Simulation summary

MgCdI2 (space group P63/mmc) by PET-OMAD-S (machine-learned potential) (remark: without LO-TO splitting) -> top optical phonon 285 cm⁻¹
gamma-InSe (space group R3m) by r²SCAN+D3(BJ) (remark: without LO-TO splitting) -> top optical phonon 229 cm⁻¹ [experiment: highest zone-centre phonon 227 cm⁻¹ (gamma (layered), Raman)]
Pb3GeS3Se (space group R3m) by PBEsol (remark: without LO-TO splitting) -> top optical phonon 234 cm⁻¹
K2PbHfTe4 (space group P2/m), under 1.5 GPa by PET-OMAD-S (machine-learned potential) (remark: without LO-TO splitting) -> top optical phonon 167 cm⁻¹
CdHfO3 (space group R-3) by r²SCAN (remark: without LO-TO splitting) -> top optical phonon 655 cm⁻¹
Sr4N2HI (space group R-3m), with the lattice vectors of Ba4N2HI by PET-OMat-S (machine-learned potential) (remark: without LO-TO splitting) -> top optical phonon 448 cm⁻¹
hcp Al (space group P6_3/mmc), [1-100]–[0001] shear strain: +1.2% by LDA (remark: without LO-TO splitting) -> top optical phonon 329 cm⁻¹
Zn2Sb2O7 (space group C2/m) by PBEsol (remark: without LO-TO splitting) -> top optical phonon 893 cm⁻¹
RbVI3 (space group P6_3/mmc), with the lattice vectors of CsVI3 by HSE06 (remark: without LO-TO splitting) -> top optical phonon 225 cm⁻¹
rock-salt TiC (space group Fm-3m), +2% uniaxial strain parallel to [111] by PET-MAD-S 1.6 (machine-learned potential) (remark: without LO-TO splitting) -> top optical phonon 460 cm⁻¹
ZnCd5Te6 (space group R3) by r²SCAN (remark: without LO-TO splitting) -> top optical phonon 161 cm⁻¹
CsAuO (space group Cmcm) by MACE-MPA-0 (machine-learned potential) (remark: doubtful: it relaxed to a cell whose proportions differ from the given one's by over 8%; without LO-TO splitting) -> top optical phonon 541 cm⁻¹
SrVNO2 (space group Ima2), with the lattice vectors of SrNbNO2 by r²SCAN (remark: without LO-TO splitting) -> top optical phonon 933 cm⁻¹
Pb6S5 (space group C2/m), +1% biaxial strain in the (001) plane by PET-OMAD-S (machine-learned potential) (remark: without LO-TO splitting) -> top optical phonon 219 cm⁻¹
Y2Fe4Si3Ge (space group Amm2), -1.2% equibiaxial strain in (001) by PBEsol (remark: without LO-TO splitting) -> top optical phonon 438 cm⁻¹
In4PAs2Sb (space group P-42m) by PBEsol (remark: without LO-TO splitting) -> top optical phonon 284 cm⁻¹
TiAuIn (space group F-43m) by WC (remark: without LO-TO splitting) -> top optical phonon 194 cm⁻¹
LaAg2GeSi (space group I4mm) by r²SCAN (remark: without LO-TO splitting) -> top optical phonon 348 cm⁻¹
ZrNbAl4 (space group F-43m) by HSE06 (remark: without LO-TO splitting) -> top optical phonon 520 cm⁻¹
HfTi2S5Se (space group P3m1) by r²SCAN+D3(BJ) (remark: without LO-TO splitting) -> top optical phonon 373 cm⁻¹
L12 TiIr3 (space group Pm-3m), ε_biax = +2% in the (001) plane, all other strains zero by SevenNet-0 (machine-learned potential) (remark: without LO-TO splitting) -> top optical phonon 127 cm⁻¹
Rb5CuSbAs (space group R3m), with the lattice vectors of Cs5CuSbAs by PET-MAD-S 1.6 (machine-learned potential) (remark: without LO-TO splitting) -> top optical phonon 238 cm⁻¹
In6Si5 (space group R-3c) by PBEsol (remark: without LO-TO splitting) -> top optical phonon 405 cm⁻¹
AuCu2VSe4 (space group P-42m) by HSE06 (remark: without LO-TO splitting) -> top optical phonon 342 cm⁻¹
stannite Cu2CdSnS4, under 1.5 GPa by PET-MAD-S 1.6 (machine-learned potential) (remark: without LO-TO splitting) -> top optical phonon 341 cm⁻¹
TiPd5 (space group Cmmm) by HSE06 (remark: without LO-TO splitting) -> top optical phonon 221 cm⁻¹
PbBr3 (space group C2/m), [100]–[010] shear strain: +1.12% by rVV10 (remark: without LO-TO splitting) -> top optical phonon 207 cm⁻¹
fluorite-type PtAl2, [001]–[110] shear strain: +1.12% by MEAM (force field) (remark: without LO-TO splitting) -> top optical phonon 404 cm⁻¹
Ca2V2O7 (space group P-1), +1% equibiaxial strain in (001) by r²SCAN (remark: without LO-TO splitting) -> top optical phonon 938 cm⁻¹
RuNiAgAl2 (space group I4mm) by PBEsol (remark: without LO-TO splitting) -> top optical phonon 335 cm⁻¹
Co2Sn3Pb (space group Fmm2) by r²SCAN (remark: without LO-TO splitting) -> top optical phonon 206 cm⁻¹
CaZnGa3 (space group I-4m2) by LDA (remark: without LO-TO splitting) -> top optical phonon 259 cm⁻¹